| Crystal | Space group | Case | observed | Functional | Remark | Result |
|---|---|---|---|---|---|---|
| B-type Sc2O3 | - | Fe-on-Sc substitution (site 3 of 3), 1 in 12 | undoped Sc2O3 (Ia-3): band gap = 5.9 eV (single crystal) | HSE06 | - | calculated widest gap in the density of states around EF 3.795 eV; calculated HOMO-LUMO gap 3.795 eV; net spin magnetic moment per cell 5 Bohr magnetons; maximum site-projected spin moment 4.102 Bohr magnetons |
| Sr2MnWO6 | P21/c | neutral Sr vacancy, 40-atom cell | - | PBEsol | not the ground state | calculated widest gap in the density of states around EF 0.336 eV; calculated HOMO-LUMO gap 0.000 eV |
| BaAgSbSe3 | P21/m | Bi-on-Sb substitution, 1 in 4 | - | PBEsol | - | calculated widest gap in the density of states around EF 0.715 eV; calculated HOMO-LUMO gap 0.715 eV |
| chalcopyrite CdGeP2 | I-42d | Bi substituting for P, 1 in 16 | undoped CdGeP2 (I-42d): band gap = 1.8 eV | TPSSh | - | calculated widest gap in the density of states around EF 1.257 eV; calculated HOMO-LUMO gap 1.257 eV |
| SrCu2O2 | Fddd | Se-on-Cu substitution, 1 in 12 | undoped SrCu2O2 (I41/amd): band gap = 3.3 eV | HSE06 | - | calculated widest gap in the density of states around EF 1.876 eV; calculated HOMO-LUMO gap 0.166 eV; net spin magnetic moment per cell 1 Bohr magnetons; maximum site-projected spin moment 0.324 Bohr magnetons |
| ordered Hf0.5Zr0.5S0.75Se1.25 | P1 | - | - | rVV10 | - | calculated widest gap in the density of states around EF 0.272 eV; calculated HOMO-LUMO gap 0.272 eV |
| KNa2LaCl6 | R3 | - | - | HSE06 | - | calculated widest gap in the density of states around EF 6.776 eV; calculated HOMO-LUMO gap 6.776 eV |
| ordered Sn0.8Ge0.2Se2 | P-3m1 | neutral Se vacancy (site 5 of 5), 45-atom cell | - | HISS | - | calculated widest gap in the density of states around EF 0.540 eV; calculated HOMO-LUMO gap 0.540 eV |
| RbMgSbBr6 | P312 | Te-on-Br substitution, 16.7% Te | - | PBEsol+D3(BJ) | doubtful: the k-mesh, or the interpolation on it, may be too coarse | calculated widest gap in the density of states around EF 0.779 eV |
| GeRhTe3 | - | two-dimensional crystal | - | HSE06 | - | calculated widest gap in the density of states around EF 1.118 eV; calculated HOMO-LUMO gap 1.118 eV |
| In2S3 | - | two-dimensional crystal | - | LDA | - | calculated widest gap in the density of states around EF 1.624 eV; calculated HOMO-LUMO gap 1.624 eV |
| LiScTi2O6 | Pmc21 | - | - | PBEsol | - | calculated widest gap in the density of states around EF 3.242 eV; calculated HOMO-LUMO gap 3.242 eV |